DFT-PBE run on MnTa2W2Cr (space group C2/m) finished: density of states within about 0.2 eV of the Fermi level = 1.160 states/eV per atom, spin polarisation near the Fermi level = 27.56 %, largest spin moment on one atom = 0.933 μB
PW91 run on FeNiB (space group Fmmm, No. 69) finished: density of states within about 0.2 eV of the Fermi level = 0.793 states/eV per atom, spin polarisation near the Fermi level = -14.52 %, largest spin moment on one atom = 1.797 μB
AM05 run on CoCu (space group P3m1, No. 156), -0.5% biaxial strain in the (0001) plane finished: density of states within about 0.2 eV of the Fermi level = 0.828 states/eV per atom, spin polarisation near the Fermi level = -58.57 %, largest spin moment on one atom = 1.643 μB
DFT-PBE run on rock salt zirconium mononitride (space group Fm-3m, No. 225) finished: density of states within about 0.2 eV of the Fermi level = 0.342 states/eV per atom, mean Fermi velocity = 9.986 10⁵ m/s, shear modulus (Hill average) = 148.5 GPa, Young's modulus (Hill average) = 371.9 GPa, elastic constant C12 = 108.6 GPa, elastic constant C44 = 116.4 GPa [experiment: shear modulus = 159 GPa (NaCl type), Young's modulus = 510 GPa (fcc), C12 = 88 GPa (295 K, neutron scattering), C44 = 138 GPa (rock salt)]
DFT-PBEsol run on fcc platinum finished: density of states within about 0.2 eV of the Fermi level = 1.789 states/eV per atom, mean Fermi velocity = 4.355 10⁵ m/s, shear modulus (Hill average) = 66.12 GPa, Young's modulus (Hill average) = 184.5 GPa, elastic constant C11 = 360.7 GPa, elastic constant C12 = 258.1 GPa [experiment: shear modulus = 60.8 GPa (293 K), Young's modulus = 172 GPa (in tension), C11 = 346.7 GPa (fcc, 298 K), C12 = 254 GPa (extrapolated to 0 K)]
BLYP run on In2Al2PAs3 (space group R3m, No. 160), -0.8% biaxial strain in the (11-20) plane finished: density of states within about 0.2 eV of the Fermi level = 0.453 states/eV per atom
DFT (r2SCAN) run on Fe3Ge (space group Fm-3m) (remark: doubtful) finished: density of states within about 0.2 eV of the Fermi level = 0.696 states/eV per atom
DFT-PBEsol run on titanium monosilicide (space group Cmmm, No. 65), -1.2% biaxial strain in the (100) plane finished: density of states within about 0.2 eV of the Fermi level = 0.559 states/eV per atom, energy relative to the unstrained cell = 2.315 meV/atom, mean in-plane stress, positive in tension = -2.049 GPa
DFT (r2SCAN) run on HfZrN2 (space group P4/mmm, No. 123), +1.6% biaxial strain in the (001) plane finished: density of states within about 0.2 eV of the Fermi level = 0.313 states/eV per atom, mean Fermi velocity = 10.06 10⁵ m/s, energy relative to the unstrained cell = 10.66 meV/atom, mean in-plane stress, positive in tension = 9.077 GPa
DFT-PBE run on WC-type vanadium mononitride (remark: doubtful) finished: density of states within about 0.2 eV of the Fermi level = 0.152 states/eV per atom
DFT-PBEsol run on Rb2OsCl3Br3 (space group Fmm2) finished: density of states within about 0.2 eV of the Fermi level = 0.570 states/eV per atom, spin polarisation near the Fermi level = -98.84 %, largest spin moment on one atom = 1.301 μB
PBE+D3(BJ) run on Sn2Se3Te, sheet finished: density of states within about 0.2 eV of the Fermi level = 0.217 states/eV per atom